DFT results

cubic yttrium oxide (Ia-3) was studied in DFT-r2SCAN (remark: without LO-TO splitting), where its ω_max(Γ) equals 592 cm^-1. In experiments on it, the highest zone-centre phonon is 592 cm⁻¹ (powder, Raman). CdPbF6 (R-3) (-1.5% biaxial strain in the (0001) plane) was studied in DFT-r2SCAN (remark: without LO-TO splitting), where its ω_max(Γ) equals 540 cm^-1. TlCuPtMg (F-43m) was studied in DFT-r2SCAN (remark: without LO-TO splitting), where its ω_max(Γ) equals 232 cm^-1. Within Stillinger-Weber (force field), Cd3ZnS2Te2 (P3m1) (at 6 GPa) (remark: without LO-TO splitting) is found to have an ω_max(Γ) of 438 cm^-1. La2Mn2O3Te2 (I4/mmm) (-2.4% biaxial strain in the (100) plane, other dimensions held) was studied in DFT-HSE06 (remark: without LO-TO splitting), where its ω_max(Γ) equals 471 cm^-1. Within HISS, ordered InP0.5As0.5 (P3m1) (remark: without LO-TO splitting) is found to have an ω_max(Γ) of 347 cm^-1. Within DFT-PBEsol, Mg2SeTe (I-42d) (-2.4% biaxial strain in the (001) plane) (remark: without LO-TO splitting) is found to have an ω_max(Γ) of 312 cm^-1. Within DFT-PBEsol, Cs4FrHBr4 (I4/m) (uniaxially strained by +1.5% along [100]) (remark: without LO-TO splitting) is found to have an ω_max(Γ) of 395 cm^-1. Within r²SCAN+D3(BJ), ordered GeS1.5Te0.5 (Pm) (keeping the Hf2S3Te lattice) (remark: without LO-TO splitting) is found to have an ω_max(Γ) of 320 cm^-1. Within DFT-HSE06, Ni2Sc2Ge (Immm) (biaxially strained by +2% in the (010) plane) (remark: without LO-TO splitting) is found to have an ω_max(Γ) of 271 cm^-1. ordered Ga0.25Al0.75P0.5Sb0.5 (P-4m2) (uniaxially strained by -1% along [001]) was studied in DFT-r2SCAN (remark: without LO-TO splitting), where its ω_max(Γ) equals 404 cm^-1. vanadium ditelluride (VTe2) (P-6m2) (biaxially strained by +1% in the (0001) plane) was studied in rVV10 (remark: without LO-TO splitting), where its ω_max(Γ) equals 268 cm^-1. Within DFT (LDA), ZrIn2Br6 (P-3m1) (remark: without LO-TO splitting) is found to have an ω_max(Γ) of 236 cm^-1. Within DFT-r2SCAN, GaAg3 (P-6m2) (remark: without LO-TO splitting) is found to have an ω_max(Γ) of 182 cm^-1. ZnAgYLa (F-43m) was studied in PBEsol+SOC (remark: without LO-TO splitting), where its ω_max(Γ) equals 128 cm^-1. Ti2S (P63/mmc) was studied in PET-OMAD-S (machine-learned potential) (remark: without LO-TO splitting), where its ω_max(Γ) equals 369 cm^-1.